Calculated properties

compound, space group, case, method, calculated band gap [eV], lab value
Tl3FeS4 (thallium iron sulfide), C2, -, hybrid DFT (HSE06), 1.7, -
BiMnAuO5 (bismuth manganese gold oxide), Pbam, -, r2SCAN+U, 1.1, -
LiGa2Ge2 (lithium gallium germanide), P3m1, -, DFT (r2SCAN), 0.0, -
CsYZnTe3 (cesium yttrium zinc telluride), Cmcm, -, hybrid DFT (HSE06), 2.2, -
InGeSiP, Pmn21, start: r²SCAN, GW (G0W0@r2SCAN), 1.5, -
LiAl4O5(OH)3, Cm, -, hybrid DFT (HSE06), 7.7, -
CdAsP, P4122, -, hybrid DFT (HSE06), 1.2, -
Pd2Ga2O7 (palladium gallium oxide), C2/m, -, hybrid DFT (HSE06), 2.4, -
Nb3MoC3H, P4/mmm, -, DFT (r2SCAN), 0.0, -
goethite (FeO(OH)), Pnma, -, hybrid DFT (HSE06), 3.3, -
Ba2Th3N4, P-3m1, -, DFT (r2SCAN), 0.0, -
(NO)(PF6), Pc, -, hybrid DFT (HSE06), 4.7, -
K4Ga4Sn12Ge7, P-43n, -, DFT (r2SCAN), 0.9, -
CuRhSe2S2, P21/c, -, DFT (r2SCAN), 0.0, -
LaNiSb (lanthanum nickel antimonide), F-43m, -, hybrid DFT (HSE06), 0.7, -
tetragonal TiSnO3, -, -, DFT (r2SCAN), 1.2, "TiSnO3 (R-3): band gap = 1.82 eV (powder, diffuse reflectance)"